DFT results

Calculations on AlNaK₂F₆ [Fm3̄m] (+2% isotropic strain within the (110) plane) with DFT-PBEsol yield a lowest optical-branch frequency at the BZ center (negative for an imaginary mode) of 27.42 cm^-1, an average electronic part of the relative permittivity of 2.000 and a n_avg (long-wavelength limit, mean over directions) of 1.414. In the lab, unstrained AlNaK2F6 (Fm-3m) shows a refractive index of 1.376 (at 589 nm).

With DFT (r2SCAN), we obtain for spinel Rh₂CoO₄ an a-axis length of 8.505 Å, a mass density of 7.097 g/cm^3, an avg. NN distance rNN of 1.996 Å, a distance from oxygen to the closest atom in its first coordination shell of 1.972 Å and a distance from oxygen to the furthest atom in its first coordination sphere of 2.054 Å. Experiment gives it a = 8.501 Å (spinel, quenched from 1273 K, X-ray diffraction).

Calculations on a two-dimensional (2D) nanosheet of SnGeSc₄Se₄Te₄ with DFT-PBEsol yield an avg. NN distance rNN of 2.706 Å, a thickness d from the bottommost to the topmost atom of 10.98 Å, an a-axis length of 3.953 Å, a b lattice parameter of 6.836 Å and a mean first-shell distance ⟨R⟩ for the Sc site of 2.739 Å.

With DFT-PBEsol, we obtain for GaScO3 [R-3] (-0.75% uniaxial strain along [11-20]) an a-axis length of 5.169 Å, a c of 13.85 Å, a mass density of 5.087 g/cm^3, an avg. NN distance rNN of 1.965 Å, a distance from gallium to the closest atom in its first coordination shell of 1.943 Å and a distance from gallium to the furthest atom in its first coordination sphere of 2.093 Å.

With DFT-PBEsol, we obtain for Zn₃STe₂ [C222] an a-axis length of 5.833 Å, a b lattice parameter of 17.43 Å, a c of 5.819 Å, a mass density of 5.426 g/cm^3, an avg. NN distance rNN of 2.448 Å and a distance from zinc to the closest atom in its first coordination shell of 2.372 Å.

Calculations on HfTi₂SrO₆ [Imm2] with DFT-PBEsol yield a ΔEf of -3.07 eV per atom.

With SevenNet-0 (machine-learned potential), we obtain for Ti₃VO₈ [C222] a mean atomic volume of 11.7 Å³ per atom.

Calculations on HfZrO3S [Pmm2] with vdW-DF-C09 yield a mean atomic volume of 14.6 Å³ per atom.

With DFT (r2SCAN), we obtain for a two-dimensional (2D) nanosheet of PbO an a-axis length of 4.722 Å, a b lattice parameter of 5.655 Å, an avg. NN distance rNN of 2.223 Å, a thickness d from the bottommost to the topmost atom of 2.717 Å, a distance from lead to the closest atom in its first coordination shell of 2.223 Å and a distance from lead to the furthest atom in its first coordination sphere of 2.473 Å.

Calculations on Sn₂BiLiO₆ [P4/mmm] with DFT-PBE yield a bulk modulus B0 of 147 GPa.

Calculations on a two-dimensional (2D) nanosheet of Sb₂SeTe₂ (uniaxially strained by -1% along a shortest lattice vector) with MACE-MPA-0 (machine-learned potential) (remark: without LO-TO splitting) yield a top zone-centre optical mode of 189 cm^-1.

Calculations on half-Heusler PtHfGe with DFT-PBEsol yield a bulk modulus B0 of 164 GPa.